[HSE06@PBE] SrAl2HfO6 in P4/mmm, on the lattice of BaAl2HfO6: calculated electronic band gap = 3.87 eV
[PBE0@PBE] MgGeO3 in P4mm: calculated electronic band gap = 3.81 eV; vs measured: MgGeO3 (Pbca): optical gap = 5.68 eV (polycrystal, 295 K, diffuse reflectance)
[DFT (PBEsol)] wurtzite InP in P63mc: calculated electronic band gap = 0.66 eV; vs measured: InP (P63mc): band gap = 1.42 eV (nanostructure, 300 K, photoluminescence)
[PBE0@PBE] BrPb2Sb in P3m1, #156, +1.5% (0001) biaxial strain: calculated electronic band gap = 1.14 eV
[HSE06 hybrid DFT] TlGaTe2, sheet: calculated electronic band gap = 1.28 eV
[TPSS] PbCaTiZrO6 in F-43m: calculated electronic band gap = 2.60 eV
[HSEsol] GeSi in P-6m2, #187, under uniaxial strain of +1.6% in the [11-20] direction: calculated electronic band gap = 0.39 eV; vs measured: Si0.5Ge0.5 (alloy, amorphous): optical gap = 1.45 eV (film, hydrogenated a-Si,Ge:H, about 50 at.% Ge, glow discharge, Tauc plot)
[DFT (PBEsol)] carbon dioxide in P6_222, #180: calculated electronic band gap = 6.17 eV
[DFT-LDA] NiPt in P-6m2, #187: calculated electronic band gap = 0.00 eV; vs measured: Pt0.5Ni0.5 (alloy, disordered fcc, Fm-3m): band gap = 0 eV (a metal, no gap)
[RPBE] Ag2Pt3Ru5 in Cmmm, #65: calculated electronic band gap = 0.00 eV
[DFT (PBEsol)] iron(II) sulfide, nanosheet, uniaxial strain of +0.75% in the sheet plane, transverse to the shortest primitive vector: calculated electronic band gap = 0.00 eV
[BLYP] GaHgSSe, nanosheet: calculated electronic band gap = 0.00 eV
[r2SCAN meta-GGA] Cu2GeV in P4/mmm, #123, using the VZn2Ge cell parameters: calculated electronic band gap = 0.00 eV
[r2SCAN meta-GGA] W2MoReS8 in Pmm2: calculated electronic band gap = 0.00 eV
[DFT (PBEsol)] AlGaInSb3 in Cm, #8, initial structure: Cm (No. 8), variant 2: calculated electronic band gap = 0.27 eV
[PBE0@PBE] Tl3F2Br in P-6m2: calculated electronic band gap = 3.53 eV